Calculated properties

HSE06 fit to orders, Monte Carlo gives BaFe2O4 (Cmc21, orthorhombic) (remark: classical, and 957 K with the quantum factor) a Néel point from a fit to magnetic orders with the HSE06 hybrid functional of 684 K. Experimentally, it has a Néel temperature of 880 K (orthorhombic).

HSE06 fit to orders, Monte Carlo predicts that Mg3NiO4 (Pm-3m, cubic) (transition: Néel) has a Néel point from a fit to magnetic orders with the HSE06 hybrid functional of 338 K.

HSE06 fit to orders, Monte Carlo predicts that Cu3VO6 (Cmc21, orthorhombic) (transition: Néel) has a Néel point from a fit to magnetic orders with the HSE06 hybrid functional of 8 K.

HSE06 fit to orders, Monte Carlo gives olivine-type Mn2SiS4 (transition: Néel) a Néel point from a fit to magnetic orders with the HSE06 hybrid functional of 92 K.

HSE06 fit to orders, Monte Carlo predicts that grattarolaite (Fe3O3(PO4)) (transition: Néel) has a Néel point from a fit to magnetic orders with the HSE06 hybrid functional of 205 K. In the lab, it shows a Néel temperature of 163 K (by heat capacity and magnetisation, on a polycrystal).

HSE06 fit to orders, Monte Carlo gives AlVO3 (R-3, rhombohedral) (transition: Néel) a Néel point from a fit to magnetic orders with the HSE06 hybrid functional of 39 K.